Simulation summary

wurtzite zinc(II) selenide | DFT (PBE) (remark: doubtful: it includes the strain energy of another functional's geometry) | formation energy: -0.69 eV/atom [experiment: ZnSe (F-43m): formation enthalpy = -163 kJ/mol]
Ga2InAlO6 (space group Cm) | DFT (PBEsol) | formation energy: -2.14 eV/atom
Zn2SnO4 (space group Pbam) | MS2 (remark: doubtful: it includes the strain energy of another functional's geometry) | formation energy: -1.64 eV/atom
monoclinic VSnSe4 (space group P2/m, no. 10), atomically thin sheet, number of layers: 1 | DFT-LDA (remark: doubtful: it includes the strain energy of another functional's geometry) | formation energy: -0.39 eV/atom
orthorhombic Nb3VO8 (space group C222, no. 21) | DFT (PBEsol) | formation energy: -2.60 eV/atom
monoclinic HfSnO4 (space group C2/m, no. 12) | SevenNet-0 (machine-learned potential) | formation energy: -2.61 eV/atom
PtAl (space group P4/mmm) | DFT (PBEsol) (remark: doubtful: it includes the strain energy of another functional's geometry) | formation energy: -0.94 eV/atom [experiment: PtAl (P213): formation enthalpy = -47.95 kcal/mol (298 K)]
rhombohedral RuNiGe4 (space group R-3m, no. 166) | PET-OMat-S (machine-learned potential) | formation energy: -0.12 eV/atom
rhombohedral scandium(III) oxide (space group R-3c, no. 167) | DFT (PBE) (remark: doubtful: it includes the strain energy of another functional's geometry) | formation energy: -3.59 eV/atom [experiment: Sc2O3 (cubic, Ia-3): formation enthalpy = -1909 kJ/mol]
orthorhombic Ru2Ni3Si10 (space group Immm, no. 71) | DFT-LDA | formation energy: -0.44 eV/atom
monoclinic sodium hydroxide (space group P2_1/m, no. 11) | SevenNet-0 (machine-learned potential) (remark: doubtful) | formation energy: -1.36 eV/atom [experiment: NaOH (Cmcm): formation enthalpy = -425.61 kJ/mol (298.15 K)]
cubic Li3TlTe3 (space group Pm-3m, no. 221) | revPBE | formation energy: -0.51 eV/atom
PbAl2SnO6 (space group R3) | revPBE+D3(BJ) (remark: doubtful: it includes the strain energy of another functional's geometry) | formation energy: -2.05 eV/atom
orthorhombic perovskite magnesium metagermanate | DFT (PBEsol) | formation energy: -2.15 eV/atom [experiment: MgGeO3 (phase not stated): formation enthalpy = -1208.3 kJ/mol (298 K)]
Zn6AlGa3O12 (space group Pm) | SevenNet-l3i5 (machine-learned potential) | formation energy: -1.70 eV/atom
rhombohedral Zn2SSe (space group R3m, no. 160) | revPBE+D3(BJ) (remark: doubtful: it includes the strain energy of another functional's geometry) | formation energy: -0.77 eV/atom
triclinic SnGeBi2Te5 (space group P1, no. 1) | DFT-LDA (remark: doubtful: it includes the strain energy of another functional's geometry) | formation energy: -0.14 eV/atom
rock-salt SrO (space group Fm-3m) | DFT (PBEsol) (remark: doubtful: it includes the strain energy of another functional's geometry) | formation energy: -2.79 eV/atom [experiment: formation enthalpy = -592 kJ/mol (298 K, Kubaschewski thermochemical tables)]
Al3P2As (space group P3m1) | MACE-MPA-0 (machine-learned potential) | formation energy: -0.58 eV/atom
zinc-blende GaN (space group F-43m) | DFT-LDA (remark: doubtful: it includes the strain energy of another functional's geometry) | formation energy: -0.95 eV/atom [experiment: GaN (P63mc): formation enthalpy = -130 kJ/mol (a quantity whose measured values have been debated)]
monoclinic Hf2ZrS2Se4 (space group Cm, no. 8) | SevenNet-0+D3(BJ) (machine-learned potential) | formation energy: -1.46 eV/atom
trigonal copper gallium disulfide (space group P3m1, no. 156) | DFT-LDA (remark: doubtful: it includes the strain energy of another functional's geometry) | formation energy: -0.59 eV/atom
rhombohedral B2NP (space group R3m, no. 160) | DFT (PBEsol) | formation energy: -0.36 eV/atom
trigonal Sc3Ga2B4Al3N12 (space group P3, no. 143) | DFT (r2SCAN) | formation energy: -1.01 eV/atom
cubic YAl3F12 (space group Im-3m, no. 229) | SevenNet-l3i5 (machine-learned potential) | formation energy: -3.67 eV/atom
monoclinic CoIrPdNi5Si8 (space group Pm, no. 6) | DFT (r2SCAN) | formation energy: -0.50 eV/atom
SnSiGe2 (space group C2/m) | SCAN (remark: doubtful: it includes the strain energy of another functional's geometry) | formation energy: 0.09 eV/atom
rhombohedral CaAg4Bi2 (space group R-3m, no. 166) | DFT (PBE) | formation energy: -0.19 eV/atom
monoclinic barium disulfide (space group C2/c, no. 15) | PBE+D3 | formation energy: -1.54 eV/atom
orthorhombic aluminium niobate (space group Cmc2_1, no. 36) | r²SCAN+rVV10 (remark: doubtful: it includes the strain energy of another functional's geometry) | formation energy: -2.84 eV/atom
rhombohedral CdSiCTe (space group R3m, no. 160) | DFT-LDA (remark: doubtful: it includes the strain energy of another functional's geometry) | formation energy: 0.68 eV/atom
orthorhombic scandium tantalate (space group Cmc2_1, no. 36) | DFT-LDA (remark: doubtful: it includes the strain energy of another functional's geometry) | formation energy: -3.41 eV/atom